DFT results

According to rev-vdW-DF2, WTiMo2S8 in P-6m2 has a density of states within about 0.4 eV of the Fermi energy of 0.151 states/eV per atom.
According to DFT (PBE), a neutral H interstitial in CrSi in P213 (32-atom cell) has a density of states within about 0.4 eV of the Fermi energy of 0.934 states/eV per atom, a spin polarisation near the Fermi level of 6.20 %, a total spin moment m<sub>s</sub> of the cell of 3.827 Bohr magnetons and a largest local magnetic moment (spin contribution) of 0.398 Bohr magnetons.
According to optB88-vdW, a Fe-for-Co substitution in AlCo in R-3m (1 in 16) has a density of states within about 0.4 eV of the Fermi energy of 0.937 states/eV per atom, a spin polarisation near the Fermi level of -24.44 %, a total spin moment m<sub>s</sub> of the cell of 9.899 Bohr magnetons and a largest local magnetic moment (spin contribution) of 2.018 Bohr magnetons.
According to DFT (PBEsol), neutral Ta on the W site in WTaC<sub>2</sub> in P-6m2 (32-atom cell) (remark: doubtful) has a density of states within about 0.4 eV of the Fermi energy of 0.399 states/eV per atom.
At the vdW-DF-cx level, a Sn-for-Al substitution in AlCdZr<sub>4</sub>C<sub>2</sub> in P-6m2 (under -0.75% of biaxial strain in the (0001) plane, 1 in 4) shows a density of states within about 0.4 eV of the Fermi energy of 0.516 states/eV per atom.
According to r2SCAN meta-GGA, ZrTi3N4 in Pm-3m has a density of states within about 0.4 eV of the Fermi energy of 0.421 states/eV per atom.
According to r2SCAN meta-GGA, spinel GeFe<sub>2</sub>O<sub>4</sub> has a density of states within about 0.4 eV of the Fermi energy of 0.343 states/eV per atom, a spin polarisation near the Fermi level of -97.12 % and a largest local magnetic moment (spin contribution) of 3.468 Bohr magnetons. When GeFe2O4 (Fd-3m) is measured, the ordered moment is 3 μB (for Fe, give or take 0.1, in a non-coplanar order with six propagation vectors, by neutron diffraction, on a single crystal).
At the revPBE level, the neutral Mo vacancy (site 1 of 2) in MoSi<sub>2</sub>C<sub>3</sub> in P3m1 (48-atom cell) shows a density of states within about 0.4 eV of the Fermi energy of 0.295 states/eV per atom.
According to DFT (PBE), a neutral As interstitial in InPd<sub>5</sub>As in P4/mmm (28-atom cell) has a density of states within about 0.4 eV of the Fermi energy of 0.357 states/eV per atom.
At the DFT-LDA level, an Al-for-Si substitution (3-fold site) in Si<sub>2</sub>CGe in R3m (1 in 14) (remark: doubtful) shows a density of states within about 0.4 eV of the Fermi energy of 0.207 states/eV per atom.
At the DFT (PBE) level, Ti<sub>2</sub>P in P31m (remark: doubtful) shows a density of states within about 0.4 eV of the Fermi energy of 0.737 states/eV per atom.
At the optB88-vdW level, W substituting for Nb in NbMoS4 in P-6m2 (under +3% of biaxial strain in the (0001) plane, 1 in 4) shows a density of states within about 0.4 eV of the Fermi energy of 0.312 states/eV per atom.
At the PBE+D3 level, a Ba-for-Sr substitution in MgCu2-type Al<sub>2</sub>Sr (25% Ba) shows a density of states within about 0.4 eV of the Fermi energy of 0.506 states/eV per atom.
According to DFT (PBEsol), NbTaHfC<sub>3</sub> in Imm2 has a density of states within about 0.4 eV of the Fermi energy of 0.291 states/eV per atom.
At the DFT (PBE) level, Mo in Im-3m shows a density of states within about 0.4 eV of the Fermi energy of 0.679 states/eV per atom.
According to r2SCAN meta-GGA, a neutral O vacancy (4-fold site) in Cu2CdSnO4 in P312 (24-atom cell) (remark: doubtful) has a density of states within about 0.4 eV of the Fermi energy of 0.124 states/eV per atom.